Calculated properties

MACE-MPA-0 (machine-learned potential) gives CaFe$_{2}$Se$_{4}$ (Fd-3m, cubic) (remark: not the ground state) a shear modulus (Hill average) of 13.76 GPa, a Young's modulus (Hill average) of 38.04 GPa, an elastic constant C11 of 60.93 GPa, an elastic constant C12 of 50.42 GPa and an elastic constant C44 of 25.61 GPa.
DFT (PBE) predicts that MnMgCl$_{2}$Br$_{2}$ (C2/m, monoclinic) has a largest spin moment on one atom of 4.327 μB.
DFT (PBEsol) gives Nb$_{2}$O$_{5}$ (P2/m, monoclinic) a volume of 13.7 Å³/atom. Experiment gives Nb2O5 (C2/c) a volume of 11.91 Å³/atom (diffraction).
DFT (PBE) predicts that YBi2O4Cl (P4/mmm) (+2.25% uniaxial strain along [001]) has a lattice constant a of 3.887 Å, a lattice constant c of 9.289 Å, a density of 7.173 g/cm³, a mean distance to the nearest neighbour of 2.421 Å, a shortest distance from Bi to its first shell of neighbours of 2.251 Å and a longest distance from Bi to its first shell of neighbours of 2.251 Å. When unstrained YBi2O4Cl (P4/mmm) is measured, a = 3.849, c = 8.885 Å (powder X-ray diffraction).
DFT (PBEsol) predicts that HfVO4 (P21/c) (+1.6% uniaxial strain along [010], other dimensions held) (remark: doubtful: the average over energy may be far from the value at the Fermi level itself, and can even change the other way) has a spin polarisation near the Fermi level of 96.13 %.
DFT (r2SCAN) predicts that ScGaO$_{3}$ (R32, rhombohedral) (remark: doubtful) has a hole mass (harmonic mean over directions) of 1.453 m_e.
DFT (PBEsol) gives Pt$_{3}$Ta$_{2}$Se$_{8}$ (Pbam, orthorhombic) (-3% biaxial strain in the (001) plane, other dimensions held) a calculated band gap of 0.53 eV.
DFT (r2SCAN) predicts that beta-Mg$_{3}$As$_{2}$ (remark: without LO-TO splitting) has a top optical phonon of 293 cm-1.
DFT (PBE) gives VMo$_{3}$Ge$_{4}$Si$_{4}$ (Imm2, orthorhombic) (+1.2% biaxial strain in the (001) plane) a volume of 14.6 Å³/atom.
DFT (PBE) predicts that TiGeO4 (Cmmm) (+2% biaxial strain in the (100) plane, other dimensions held) has a mean distance to the nearest neighbour of 1.954 Å, a shortest distance from Ti to its first shell of neighbours of 1.960 Å and a longest distance from Ti to its first shell of neighbours of 2.061 Å.
DFT (PBE) gives hcp Zn (P63/mmc) (+2% uniaxial strain along [0001]) a mean transverse strain of -0.099 %.
revPBE predicts that Pb$_{2}$ZrFeO$_{6}$ (Fm-3m, cubic) has a density of states within about 0.2 eV of the Fermi level of 0.376 states/eV per atom, a spin polarisation near the Fermi level of -99.99 % and a largest spin moment on one atom of 1.642 μB.